Q: What does r²SCAN give for Pt2 S4 Te2 V1 (C2/m)?
A: The net spin moment is 0.16 Bohr magnetons per atom.

Task: estimate the r2SCAN+rVV10 result for Co2 Fe8 Si1 (C2/m).
Answer: net spin moment 2.20 Bohr magnetons per atom

Task: estimate the PBEsol result for a (100)-oriented surface of Fe1 Mn3 (I4/mmm) (5.2 Å film) (remark: doubtful).
Answer: net spin moment 0.69 Bohr magnetons per atom

Q: What does PBEsol+SOC give for As1 S1 U1 (P4/nmm) (remark: doubtful)?
A: The net spin moment is 0.51 Bohr magnetons per atom.
As measured, it has a saturation moment per atom of 0.39 μB (4.2 K, spontaneous moment from easy-axis magnetisation).

Task: estimate the HSE06 result for Br4 Cs2 F2 V1 (I4/mmm).
Answer: net spin moment 0.11 Bohr magnetons per atom

Q: What does optB86b-vdW+U+SOC give for DyH2 (Fm-3m)?
A: The net spin moment is 1.68 Bohr magnetons per atom.

Q: What does HSE06 give for Co2 Fe7 (P-3m1)?
A: The net spin moment is 2.54 Bohr magnetons per atom.

Task: estimate the PBEsol result for the (11-20) surface of CsNiBr3 (P63/mmc) (7.4 Å film).
Answer: net spin moment 0.40 Bohr magnetons per atom